DFT results

In experiments on Cu3Sn (Cmcm), the volume is 14.28 Å³/atom (293 K, diffraction). When Cu₃Sn (Pmma) is calculated with DFT-PBEsol, the average volume per atom is 14.2 A^3/atom. We ran DFT (r2SCAN) on Lu₃Mn₂Si₃ (Cmcm) and found that its site magnetic moment (max.) is 3.28 Bohr magnetons, its spontaneous magnetization is 0.00 T, its absolute value of the spin polarization at EF is 0.00 % and its energy by which FM order is favored over the best competing order is -71 meV per magnetic atom.